Computed values

| formula | symmetry | system | functional | remark | theoretical band gap [eV] | experiment |
|---|---|---|---|---|---|---|
| ZrTi3Mo6Cr2 | R3m | on the lattice of Hf3ZrMo6Cr2 | BEEF-vdW | - | 0.0 | - |
| Sr2ZnCd3Ge2Si2 | C2 | - | HSE06 | - | 0.0 | - |
| Ti8CuAgZn2 | I4/mmm | - | HSE03 | - | 0.0 | - |
| LiO | P-62m | - | HSE06 | - | 4.1 | LiO (P63/mmc): optical gap 3.0 eV (powder, 295 K, UV/Vis diffuse reflectance) |
| MoAuAl | I4mm | - | PBEsol | - | 0.0 | - |
| ordered KNa0.5Li0.5S0.5Se0.5 | Pmm2 | under biaxial strain of +1% in the (100) plane, other dimensions fixed | HSE06 | - | 3.4 | - |
| MgHfNi4 | F-43m | - | rMS-RPBEl | - | 0.0 | - |
| ordered ZnS0.25Se0.25Te0.5 | I-42m | - | HSE06 | - | 1.9 | - |
| PdNiCl6 | R-3 | - | HSE06 | not the ground state | 1.8 | - |
| ZnSnSb2 (zinc tin antimonide) | I-42d | under biaxial strain of +1.5% in the (110) plane, other dimensions fixed | optB88-vdW | - | 0.0 | unstrained ZnSnSb2 (chalcopyrite, I-42d): band gap 0.4 eV |
| AgMg2AlO4 | I-42m | - | HISS | - | 3.6 | - |
| NiWO4 (nickel tungstate) | P2/c | under biaxial strain of +2% in the (001) plane, other dimensions fixed | HSE06 | not the ground state | 3.8 | unstrained NiWO4 (wolframite, P2/c): band gap 2.97 eV |